Calculated properties

Calculations on Rb2PtI6 (space group I4/m) with r²SCAN+rVV10 yield a volume of 38 Å³ per atom. Measurements on Rb2PtI6 (Fm-3m) find a volume of 39.20 Å³/atom (diffraction).